DFT results

Calculations on trigonal Sn7Ge3Pb2 [No. 156] with PBEsol yield an elastic Debye temperature of 189.2 K.

With PBEsol, we obtain for monoclinic Lu2Si2O7 [No. 14] an elastic Debye temperature of 477.1 K.

With LDA, we obtain for trigonal Ba2CaSe3 [No. 164] an elastic Debye temperature of 245.1 K.

Calculations on YAgSe2 [P3m1] with PBEsol yield an elastic Debye temperature of 187.1 K.

Calculations on tetragonal Na3CdH5 [No. 140] with PBEsol yield an elastic Debye temperature of 330.8 K.

With HISS, we obtain for LiAgO [Cmmm] an elastic Debye temperature of 381.8 K.

With PBEsol, we obtain for monoclinic Na2MgSnTe4 [No. 10] an elastic Debye temperature of 185.0 K.

With PBEsol, we obtain for orthorhombic Y5SbBi4 [No. 71] an elastic Debye temperature of 223.6 K.

Calculations on Sc2NiIn [P4/mmm] with HSE06 yield an elastic Debye temperature of 342.3 K.

With PBEsol, we obtain for orthorhombic Ag2SnGeTe4 [No. 42] an elastic Debye temperature of 148.4 K.

With PBEsol, we obtain for m-HfO2 an elastic Debye temperature of 471.1 K. Measurements on HfO2 (P21/c) find a Debye temperature of 484 K (polycrystal, from elastic constants, from sonic-resonance elastic moduli).

With PBEsol, we obtain for tetragonal AcAgOS [No. 129] an elastic Debye temperature of 268.3 K.

With PBEsol, we obtain for triclinic CsGaGeSeS3 [No. 1] an elastic Debye temperature of 201.2 K.

With MACE-MPA-0 (machine-learned potential), we obtain for rhombohedral Ni3PtAu4 [No. 166] an elastic Debye temperature of 234.2 K.

Calculations on CGe13 [I-4m2] with PBEsol yield an elastic Debye temperature of 354.0 K.

Calculations on rhombohedral InGa5AlAs7 [No. 160] with PBEsol yield an elastic Debye temperature of 319.3 K.